Calculated properties

Compound & Symmetry & Case & Theory & Calculated band gap [eV] & lab value \\
\hline
Ni3In & P63/mmc & (10-10) surface, 13.7 Å film & DFT-HSE06 & 0.00 & bulk Ni3In (P63/mmc): band gap = 0 eV (a metal, no gap) \\
Mg4Pt2Ag5Pd & Cm & - & DFT-r2SCAN & 0.00 & - \\
SrCa2Ga2 & I4/mmm & (100) surface plane, film 12.1 angstroms in thickness & r²SCAN+SOC & 0.00 & - \\
RuNiCu & Imm2 & - & DFT (LDA) & 0.00 & - \\
Mo3Pt2N & P4132 & - & HISS & 0.00 & - \\
monazite-type lead(II) selenate & - & (001) surface plane, film 7.0 angstroms in thickness & DFT-PBEsol & 3.23 & bulk PbSeO4 (P21/c): band gap = 4.3 eV (powder, diffuse reflectance) \\
Zr6IrCu5 & Cmmm & (010) surface, 20.4 Å film & DFT-PBEsol & 0.00 & - \\
WMoS2Se2 & C2/m & isolated sheet, 2-layer slab & HSEsol & 2.00 & WMoS2Se2 (alloy, P63/mmc): optical gap = 1.74 eV (nanostructure, UV-Vis absorbance) \\
vanadyl trifluoride & P21/c & isolated sheet, 2-layer slab & HSE06+D3(BJ) & 5.47 & - \\
Pb4GeSe5 & I4 & - & DFT-HSE06 & 0.99 & Pb4GeSe5 (alloy, Fm-3m): band gap = 0.35 eV (300 K) \\
Ga2AlAs3 & F222 & - & DFT-PBEsol & 0.00 & - \\
AuNiSb & F-43m & (110) surface plane, film 4.2 angstroms in thickness & DFT-r2SCAN & 0.00 & - \\
Pb5S3SeTe & Imm2 & - & DFT-HSE06 & 0.68 & - \\
RaBiO2I & Cmcm & (100) surface plane, film 12.3 angstroms in thickness & DFT-PBEsol & 1.46 & - \\
Zr6Zn5In & Immm & - & DFT-HSE06 & 0.00 & - \\
ZrGe3 & Cmcm & (001) surface plane, film 5.7 angstroms in thickness & HISS & 0.00 & - \\